1. Pt3Pd3SiGe2 (P-6): PET-OMat-S (machine-learned potential) incompressibility 173 GPa
2. zinc-blende TiC(110) surface, 5.0 Å thick layer: DFT (PBE) workfunction 3.26 eV; vs observed: TiC (Fm-3m): work function = 3.7 eV ((110) face)
3. monoclinic Ru₂GeSi(001) surface (P2₁, monoclinic), 14.5 Å thick layer: DFT (LDA) (remark: doubtful: it includes the strain energy of another functional's geometry) surface energy per unit area 2.61 J/m²
4. SiGeN2O (P21): DFT (LDA) average nearest-neighbor distance around Si (CN = 4) 1.696 Å, average nearest-neighbor distance around Ge (CN = 4) 1.798 Å
5. tetragonal Y₂CoGa₈ (P4/mmm, tetragonal), neutral Ga self-interstitial (Gaᵢ), 33-atom simulation cell: DFT (PBE) (remark: doubtful: the result may have an error that comes from the set-up or the analysis) maximum change in position of a host atom 2.187 Å
6. Ti3Sn (Cmcm), (001) surface, 7.1 Å film: PW91 (remark: doubtful: it includes the strain energy of another functional's geometry) surface energy per unit area 1.68 J/m²
7. rhombohedral MoSeTe (R3m, rhombohedral), two-dimensional (2D) nanosheet, 1L: HSE06@PBE computed energy band gap 1.83 eV
8. BiSb5Se9, sheet: PBE+D3(BJ) CBM depth below vacuum 4.82 eV
9. 3R-MoSSe, two-dimensional (2D) nanosheet, 5 layers thick: DFT (LDA) computed energy band gap 0.00 eV; vs observed: MoSSe (P3m1): band gap = 1.96 eV (film, 1 layer, 13 K, scanning tunnelling spectroscopy)
10. WMoSi4 (C2/m), (100) surface, 4.0 Å film: DFT (PBEsol) workfunction 4.78 eV
11. rock-salt YN (Fm-3m, cubic): WC (remark: doubtful: the gap is so narrow that the bands may be crossed or inverted) computed energy band gap 0.08 eV; vs observed: band gap = 1.5 eV
12. Ta2WMoSi8 (Cmm2), (010) surface, 12.0 Å film: DFT (r2SCAN) surface energy per unit area 2.23 J/m²
13. HfZrSe₂Te₂, two-dimensional (2D) nanosheet: DFT (PBEsol) (remark: doubtful) workfunction 4.92 eV
14. orthorhombic Sb₂Te₃(010) surface (Immm, orthorhombic), 6.3 Å thick layer: PBE+D3(BJ) (remark: doubtful) D(E) averaged from about 0.2 eV below to about 0.2 eV above EF 0.547 states/eV per atom
15. FeCoB2 (Pmn21): DFT (PBEsol) magnetic moment per atom 0.26 μB/atom
16. trigonal MgCd₂ZnS₄ (P3m1, trigonal), neutral Zn vacancy defect (Vac_Zn), +0.5% biaxial strain in the (0001) plane, 32-atom supercell: DFT (PBEsol) (remark: doubtful: the moment doesn't fit the electron count, so bands are partly filled on this k-mesh) total spin moment ms of the cell 1.561 μB, largest local magnetic moment (spin contribution) 0.258 μB
17. cubic Ni₂Si (Fm-3m, cubic), neutral Si vacancy defect (Vac_Si), supercell of 24 atoms, under nickel-rich conditions: RPBE (remark: doubtful: it includes the strain energy of another functional's geometry) defect formation energy 1.08 eV
18. rhombohedral WO₂ (R3m, rhombohedral), two-dimensional (2D) nanosheet, 2 layers thick: HSE06@PBE computed direct gap Eg,dir 2.446 eV
19. hexagonal Ag₃As (P6₃cm, hexagonal): DFT (PBEsol) a 7.756 Å, cell length c 8.160 Å
20. ilmenite NaSbO3 (R-3), neutral Sb vacancy, 40-atom cell: DFT (LDA) total spin moment ms of the cell 5 μB, largest local magnetic moment (spin contribution) 0.751 μB
21. CsRbCl2 (P4/mmm): DFT (PBE) (remark: doubtful: it includes the strain energy of another functional's geometry) ΔE_mix vs. Pm-3m RbCl and Pm-3m CsCl 8.525 meV/atom
22. hexagonal MgY₂C₂ (P-6m2, hexagonal): DFT (r2SCAN) (remark: doubtful: the average over energy may be far from the value at the Fermi level itself, and can even change the other way) D(E) averaged from about 0.4 eV below to about 0.4 eV above EF 0.158 states/eV per atom
23. β′-ZnAg (Pm-3m), neutral B interstitial, 32-atom cell: DFT (PBE) D(E) averaged from about 0.4 eV below to about 0.4 eV above EF 0.261 states/eV per atom
24. orthorhombic Cu₂MnSn (Ama2, orthorhombic): DFT (PBE) (remark: not the ground state) magnetic moment per atom 0.74 μB/atom; vs observed: Cu2MnSn (Fm-3m): saturation moment per atom = 1.02 μB (printed as average moment per Mn atom)